In experiments on Ga2O3 (C2/m), the volume is 10.44 Å³/atom (273 K, diffraction). When α-Ga2O3 (R-3c) is calculated with DFT-LDA, the volume is 10 Å³ per atom.
When InAs (F-43m) is measured, the volume is 27.79 Å³/atom (diffraction). We ran SevenNet-l3i5 (machine-learned potential) on WZ indium arsenide and found that its volume is 30 Å³ per atom.
We ran rev-vdW-DF2 on MoTaS2Se2 (No. 187) and found that its volume is 20 Å³ per atom.
We ran GGA-PBE on TaCr5N6 (P-6m2) and found that its volume is 9 Å³ per atom.
When WMoS4 (P-6m2) is calculated with DFT-LDA, the volume is 17 Å³ per atom.
Experiment gives ZrRu (Pm-3m) a volume of 17.16 Å³/atom (diffraction). We ran MACE-MPA-0 (machine-learned potential) on B2 ZrRu (Pm-3m) and found that its volume is 18 Å³ per atom.
When Co3Ti2YSi3 (No. 38) is calculated with GGA-PBE, the volume is 14 Å³ per atom.
Measurements on unstrained SiC (R3m) find a volume of 10.35 Å³/atom (diffraction). We ran GGA-PBE on silicon carbide (No. 186) (biaxially strained by -0.8% in the (0001) plane) and found that its volume is 10 Å³ per atom.
When AlBN2 (No. 35) is calculated with r2SCAN+rVV10, the volume is 12 Å³ per atom.
We ran MACE-MPA-0 (machine-learned potential) on SnGe6Pb (No. 6) (biaxially strained by +2% in the (100) plane) and found that its volume is 28 Å³ per atom.
We ran PBE+D3(BJ) on SiAsCl (No. 46) (at a pressure of 1 GPa) and found that its volume is 25 Å³ per atom.
When Al2NP (No. 160) (-2.25% strain applied along the [0001] axis) is calculated with DFT-LDA, the volume is 15 Å³ per atom.
We ran vdW-DF-cx on WMoSe4 (P-6m2) and found that its volume is 21 Å³ per atom.
Experiment gives SiO2 (P42/mnm) a volume of 7.77 Å³/atom (diffraction). We ran LAK on rutile-type silica and found that its volume is 8 Å³ per atom.
When Au3AlTh2 (No. 187) is calculated with MACE-MPA-0 (machine-learned potential), the volume is 23 Å³ per atom.
In the lab, Li2MgPb (Fm-3m) shows a volume of 19.49 Å³/atom (diffraction). When Li2MgPb (Fm-3m) is calculated with GGA-PBEsol, the volume is 19 Å³ per atom.